Calculated properties

- Fe-Ga-Al compound FeGaAl in I4mm: EV93 (remark: doubtful: so small a gap may close between the k-points) computed Eg 0.04 eV
- TiVC in Pmn21: PBEsol electrical resistivity at 300 K 30.7 μΩ cm
- MgIn4As4Se in R3m: PET-OMAD-S+D3(BJ) (machine-learned potential) (remark: without LO-TO splitting) highest optical phonon frequency at Γ 317 cm^-1
- PdPtAgGa in I4/mmm, +2% biaxial strain in the (001) plane: r2SCAN out-of-plane strain ε⊥ for the (001) orientation -2.803 %
- Ca-Mg-Pd-Ga compound CaMgPd2Ga2 in P-3m1: PBEsol ρλ along the c-axis 19.55 10⁻¹⁶ Ω m²
- Ti-Rh-Zn compound TiRhZn in C2/c: HSE06 average volume per atom 14.5 Å³/atom
- Sc-Fe-Pt compound ScFePt2 in C2/m: PBEsol density of states within about 0.4 eV of the Fermi energy 0.789 states/eV per atom, DOS spin polarization near EF -77.10 %, largest local magnetic moment (spin contribution) 2.701 Bohr magnetons
- Al5As4B2Sb3 in R3m: r2SCAN minimum optical phonon frequency ω_min at the Γ point (imaginary modes negative) 37.96 cm^-1
- InGaSbP in Cm: HISS average volume per atom 26.5 Å³/atom
- w-InN, +4.5% [1-100]/[0001] shear strain: CAM-B3LYP strain energy per atom 6.412 meV atom⁻¹, shear stress component 2.892 GPa
- InCdGaF6 in P312, +3.6% biaxial strain in the (0001) plane: r2SCAN ε(0) 12.6
- S7SeTi2W2 in P3m1, -1.5% equibiaxial strain in (0001): rVV10 density of states within about 0.4 eV of the Fermi energy 0.300 states/eV per atom, strain energy per atom 6.352 meV atom⁻¹, average in-plane normal stress (+ tensile, − compressive) -3.519 GPa
- S2SeSr5Te2 in C2/m: LDA (remark: doubtful: it includes the strain energy of another functional's geometry) ΔE_mix vs. C2/m Sr5S4Se and C2/m Sr5Te4Se 29.97 meV atom⁻¹
- V-W-Mo compound V2WMo in Fm-3m, fixed Ta2WMo cell: r2SCAN computed Eg 0.00 eV
- In3GaN4 in R3m: r2SCAN crystal density 6.711 g cm⁻³, ⟨dNN⟩ 2.076 Å, a 3.446 Å, unit-cell edge length c 33.94 Å, average distance from the N site to its 4 nearest neighbors 2.115 Å
- calcium magnesium antimonide (CaMg5Sb4) in P-3m1, fixed CaMg5As4 cell: WC computed Eg 0.27 eV
- Zr4AuSnC2 in P-6m2: PBEsol bulk modulus 149 GPa
- Sr2NiAuN in P4/mmm: r2SCAN enthalpy of formation -0.68 eV per atom
- titanium telluride (Ti2Te) in P63/mmc: PBEsol enthalpy of formation -0.34 eV per atom
- lithium magnesium zinc hydride (Li2MgZnH6) in R3: PBEsol ε(0) 14.6
- cesium cadmium arsenide (CsCdAs) in C2/m: r2SCAN CBM effective mass 0.20 m₀
- scandium indium aluminum nitride (ScIn3AlN5) in R3m: DSH computed min. direct gap 1.692 eV
- AsSc3Se3Te3 in R3m: rVV10 average volume per atom 27.3 Å³/atom
- Ti-Rh-Ni compound Ti2RhNi in P4/mmm, fixed Sc2RhNi cell: HSE06 minimum optical phonon frequency ω_min at the Γ point (imaginary modes negative) -89.40 cm^-1
- MgGa2SeS2Te in P1: PBEsol minimum optical phonon frequency ω_min at the Γ point (imaginary modes negative) 71.04 cm^-1, one-third of the trace of the high-frequency dielectric tensor 6.791, polarization-averaged long-wavelength refractive index 2.606
- Ir-Rh-Zn compound Ir2RhZn in Pmm2: r2SCAN crystal density 16.50 g cm⁻³, ⟨dNN⟩ 2.663 Å, a 2.730 Å, b 3.779 Å, unit-cell edge length c 5.390 Å, average distance from the Zn site to its 12 nearest neighbors 2.701 Å
- calcium iridium boride (CaIr2B2) in Fddd: MACE-MPA-0 (machine-learned potential) average volume per atom 15.1 Å³/atom; vs experimental value: volume = 14.59 Å³/atom (diffraction)
- InSiTe4TlZn in I222, uniaxially strained by +1.5% along [100]: r2SCAN (remark: without LO-TO splitting) highest optical phonon frequency at Γ 345 cm^-1
- Cd4MgSe5TeZn in Cm, -1% equibiaxial strain in (001): r2SCAN0+SOC computed Eg 2.45 eV
- Ge7Si3Sn2 in P3m1, +1.5% [1-100]/[11-20] shear strain: r2SCAN ⟨dNN⟩ 2.453 Å, minimum distance from Si to its nearest neighbors 2.362 Å, longest Si–neighbour distance in the first coordination sphere 2.543 Å
- NaAgPtF6 in P312: PBEsol (remark: doubtful) reciprocal of the direction-averaged inverse hole effective mass 7.579 m₀
- Al2BiSbTe4 in P2/m, at 3 GPa: MACE-MPA-0 (machine-learned potential) minimum optical phonon frequency ω_min at the Γ point (imaginary modes negative) -61.89 cm^-1